orthorhombic diplatinum silicide (Pt2Si) (#71), at the lattice parameters of Cu2Si
functional: LDA
lowest optical phonon at the zone centre (negative if imaginary): 126.2 cm⁻¹

hexagonal Mo2 Ni1 Ru3 (#187), +4.5% shear, axes [11-20] and [1-100]
functional: SevenNet-l3i5 (machine-learned potential)
lowest optical phonon at the zone centre (negative if imaginary): 33.81 cm⁻¹

inverse perovskite Ca3SnO, (111) biaxial strain, ε = +1.5%
functional: optB88-vdW
remark: without LO-TO splitting
top optical phonon: 290 cm-1

hexagonal C2 In1 S1 Sc4 (#187)
functional: LDA
energy of formation: -1.0 eV/atom

baddeleyite-type TiO2 (P21/c), +1.5% shear strain between [100] and [010]
functional: DD-r2SCANH
calculated band gap: 4.0 eV
measured: unstrained TiO2 (anatase, I41/amd): band gap 3.2 eV

monoclinic In1 P1 S1 (#11)
functional: HSE
calculated band gap: 0.0 eV

monoclinic H1 S2 Sb1 (#12), (010) biaxial strain, ε = +1.6%
functional: rVV10
volume: 22 Å³/atom

tetragonal La1 Lu1 O8 V2 (#119), at the lattice parameters of LuInV2O8
functional: HISS
calculated band gap: 5.3 eV

Cu4Sn (I4/m)
functional: optB88-vdW
density of states within about 0.2 eV of the Fermi level: 0.263 states/eV per atom

monoclinic O6 Sr1 W2 (#12)
functional: GGA-PBEsol
shear modulus (Hill average): 48.40 GPa
Young's modulus (Hill average): 126.6 GPa
Poisson's ratio (Hill average): 0.308
longitudinal speed of sound in a polycrystal: 4.875 km/s
transverse speed of sound in a polycrystal: 2.568 km/s

cubic Cu1 Ni1 P1 (#216)
functional: WC
volume: 12 Å³/atom

hexagonal Ba2 Cu1 P2 Zn1 (#187)
functional: vdW-DF-cx
density of states within about 0.2 eV of the Fermi level: 0.551 states/eV per atom
largest spin moment on one atom: 0.000 μB

tetragonal Mo5 Ti1 (#123)
functional: rSCAN
density of states within about 0.2 eV of the Fermi level: 0.515 states/eV per atom

orthorhombic Br4 K3 Rb1 (#65)
functional: r²SCAN
static permittivity: 5

tetragonal Al5 N1 P4 (#82)
functional: PET-OMAD-S (machine-learned potential)
lowest optical phonon at the zone centre (negative if imaginary): 151.8 cm⁻¹
mean lattice thermal conductivity at 300 K: 42.11 W/(m K)
lattice thermal conductivity across the c axis at 300 K: 42.91 W/(m K)
lattice thermal conductivity along the c axis at 300 K: 40.50 W/(m K)
mean lattice thermal conductivity at 300 K with a single isotope of each element: 42.11 W/(m K)

cubic cuprous oxide (Cu2O) (#224), +3% biaxial strain parallel to (111), zero out-of-plane strain
functional: r²SCAN
mean in-plane stress, positive in tension: 6.846 GPa

CaBeZn2S4 (P3m1)
functional: PET-OMat-S (machine-learned potential)
energy of formation: -1.0 eV/atom

tetragonal Ga1 Nb1 Zn2 (#123)
functional: PBEsol+DMFT
largest lasting moment of a d shell in the paramagnet: 0.083 μB
largest instantaneous moment of a d shell: 1.726 μB
mass enhancement of the quasiparticles: 1.082

orthorhombic Al4 Ga2 Sr1 (#65)
functional: HSE
volume: 20 Å³/atom

In4GaAs5 (Imm2), -3% uniaxial strain along [100], other dimensions held
functional: PET-OMAD-S (machine-learned potential)
lowest optical phonon at the zone centre (negative if imaginary): 41.03 cm⁻¹

ZnGaAlSeS2Te (P1)
functional: r2SCAN+SOC
energy of formation: -0.8 eV/atom

rhombohedral Al4 As1 Ga2 Sb5 (#146)
functional: GGA-PBEsol
longitudinal speed of sound in a polycrystal: 4.567 km/s
transverse speed of sound in a polycrystal: 2.572 km/s
elastic Debye temperature: 281.3 K

hexagonal Cd3 Ti4 (#191), at the lattice parameters of Ti4In3
functional: r2SCAN+D3(BJ)
net moment: 0.2 μB/atom

AuCd-type MoPt, -0.5% [001] uniaxial strain
functional: LAK
density of states within about 0.2 eV of the Fermi level: 0.603 states/eV per atom
mean Fermi velocity: 4.297 10⁵ m/s
energy relative to the unstrained cell: 0.539 meV/atom
uniaxial stress, positive in tension: -1.998 GPa

tetragonal As1 Mg1 Pd5 (#123)
functional: HSE
volume: 16 Å³/atom

trigonal In3 N6 Sc2 Y1 (#156)
functional: DSH
calculated smallest direct gap: 2.758 eV

monoclinic Be2 Bi1 Pb2 Sb3 (#5)
functional: MACE-MPA-0 (machine-learned potential)
energy of formation: 0.2 eV/atom

cubic Hf3 Rh1 (#225), at the lattice parameters of Nb3Rh
functional: r²SCAN
remark: without LO-TO splitting
top optical phonon: 177 cm-1

trigonal Mg2 S1 Te1 (#156), at 1 GPa
functional: r²SCAN
remark: without LO-TO splitting
top optical phonon: 358 cm-1

hexagonal Ba1 Li2 Ni3 (#191), at the lattice parameters of BaNi3Zn2
functional: PBEsol+DMFT
largest lasting moment of a d shell in the paramagnet: 0.106 μB
largest instantaneous moment of a d shell: 0.910 μB
mass enhancement of the quasiparticles: 1.512

YOs2Si2 (I4/mmm)
functional: GGA-PBEsol
bulk modulus: 184 GPa

Ru2PtNi (Pmm2)
functional: MS1
remark: doubtful: it includes the strain energy of another functional's geometry
energy of formation: 0.0 eV/atom